formula; space group; case; functional; remark; ΔH_f [eV atom⁻¹]; expt.
Fe2Co3Si3; Amm2; -; DFT-PBEsol; -; -0.5; -
Cd4HgSeTe4; Cm; -; TM; doubtful: it includes the strain energy of another functional's geometry; -0.3; -
Cs2SnBr4I2; No. 139; -; DFT-PBEsol; -; -1.3; -
Sc3Zr; P63/mmc; -; DFT-r2SCAN; -; 0.0; -
Ca3Ga2Ge2; No. 71; -; GAM; doubtful: it includes the strain energy of another functional's geometry; -0.2; -
CaNi4Sb2; No. 136; -; DFT-r2SCAN; -; -0.3; -
Y3In3ZrTe8; No. 166; -; DFT-r2SCAN; -; -1.1; -
Ag4Au5Cu; No. 10; -; MS-B86bl; doubtful: it includes the strain energy of another functional's geometry; -0.1; -
ZrPt8; No. 139; -; DFT-HSE06; doubtful: it includes the strain energy of another functional's geometry; -0.6; -
η-trimanganese dinitride; No. 139; -; DFT-HSE06; "not the ground state; doubtful: it includes the strain energy of another functional's geometry"; -0.1; formation enthalpy -194 kJ/mol (give or take 0.016, for the composition Mn₃N₁.₉₅, by oxide melt solution calorimetry)
Ta3VIr2Co4; No. 38; -; DFT-r2SCAN; -; -0.3; -
NaHf3O6; No. 8; -; vdW-DF; doubtful: it includes the strain energy of another functional's geometry; -3.2; -
BaSrCa2Sb2O; No. 44; -; DFT-r2SCAN; -; -1.8; -
ordered Hf0.5Zr0.5SnSe4; -; sheet; vdW-DF3-opt2; -; -0.7; -
Zr12PdIn3; P4/mmm; -; DFT-r2SCAN; -; -0.3; -
HfTiMoCu; No. 99; -; DFT-HSE06; doubtful: it includes the strain energy of another functional's geometry; -0.1; -